Simulation summary

AgBa2ReO6 (Fm-3m)
functional: vdW-DF3-opt2
cell volume per atom: 15.1 Å³/atom

VNbWC₃ (I4mm, tetragonal), +1.5% uniaxial deformation along [100]
functional: r²SCAN+SOC
cell volume per atom: 10.4 Å³/atom

ScIn₃AlN₅ (R3m, rhombohedral), +1% uniaxial deformation along [1-100]
functional: SevenNet-l3i5 (machine-learned potential)
cell volume per atom: 14.8 Å³/atom

TaSb2 (Immm)
functional: HSE
cell volume per atom: 24.1 Å³/atom

Pt₃Cu (P6₃/mmc, hexagonal)
functional: SOGGA
cell volume per atom: 14.1 Å³/atom

GaB₄N₃P₂ (Cm, monoclinic)
functional: GGA-PBEsol
cell volume per atom: 9.2 Å³/atom

LuSc₃S₄F₄ (I4mm, tetragonal)
functional: HSE
cell volume per atom: 14.1 Å³/atom

Sc4AlIn3O12 (P-1)
functional: r²SCAN
cell volume per atom: 11.3 Å³/atom

PtAs₂ (C2/c, monoclinic)
functional: r²SCAN
cell volume per atom: 20.1 Å³/atom
observed: PtAs2 (Pa-3): volume = 17.70 Å³/atom (diffraction)

α-cristobalite SiO₂
functional: Tersoff (force field)
cell volume per atom: 15.3 Å³/atom
observed: volume = 14.35 Å³/atom (diffraction)

Ca2In3GaTe8 (Pm)
functional: HSE
cell volume per atom: 33.9 Å³/atom

Sc₄Au₄SnGe₃ (P-43m, cubic)
functional: PET-OMat-S (machine-learned potential)
cell volume per atom: 21.3 Å³/atom